Computed values

With LDA, we obtain for AgBi$_2$CuO$_4$ in C2/m a computed energy band gap of 0.66 eV.
With HSE06, we obtain for Cl$_6$Cs$_2$LiLu in Fm$\bar{3}$m a computed energy band gap of 6.79 eV.
With HSE06, we obtain for Ag$_3$Al$_4$Au in P4/mmm a computed energy band gap of 0.00 eV.
With LDA, we obtain for Ag2ZnSnS4 in I-4 a computed energy band gap of 0.35 eV.
Calculations on B5PAs2Sb2 in Imm2 with HSE06 yield a computed energy band gap of 1.00 eV.
Calculations on MgO$_6$Zn$_5$ in P$\bar{3}$m1 (+1% [0001] uniaxial strain) with PBEsol yield a computed energy band gap of 1.22 eV.
Calculations on Ca2La2CuAgP4 in Cm with PBEsol yield a computed energy band gap of 0.17 eV.
Calculations on GeMgO$_3$ in P2$_1$/m with HSE06+D3 yield a computed energy band gap of 5.21 eV. In the lab, GeMgO3 (Pbca) shows an optical gap of 5.68 eV (polycrystal, 295 K, diffuse reflectance).
With LDA, we obtain for GaLaPd$_2$ in P6$_3$/mmc a computed energy band gap of 0.00 eV.
Calculations on PtPd2Au in P4/mmm (on the lattice of PtPd2Cu) with WC yield a computed energy band gap of 0.00 eV.
With B1WC, we obtain for AlBGaP$_3$ in P3m1 (pressure: 8 GPa) a computed energy band gap of 1.50 eV.
Calculations on CuO$_4$Sn$_3$ in Amm2 with HSE06 yield a computed energy band gap of 0.00 eV.